Compound, Symmetry, Method, Bulk modulus [GPa], experiment
CsNaPH, P3m1, MACE-MPA-0 (machine-learned potential), 16, -
LaPd, P21/m, GGA-PBEsol, 75, -
Mg2YCu2Ge2, R-3m, GGA-PBEsol, 79, -
Fe5SiGe2, I4/mmm, MACE-MPA-0 (machine-learned potential), 187, -
Sc2Ti6As3P, Amm2, PET-OMAD-S (machine-learned potential), 121, -
FePt4Zn, P4/mmm, MACE-MPA-0 (machine-learned potential), 216, -
MnSbTe, P3m1, rVV10, 36, -
Pt4NiAg, P4/mmm, MACE-MPA-0 (machine-learned potential), 199, -
Au3Ag2, P4/m, GGA-PBEsol, 153, -
IrGa2, P-62m, GGA-PBEsol, 175, -
post-perovskite calcium stannate, -, B3LYP, 137, "CaSnO3 (Pnma): bulk modulus = 162.6 GPa (single crystal, single-crystal X-ray diffraction under pressure)"
MgCuAgTiS4, I-4, GGA-PBEsol, 73, -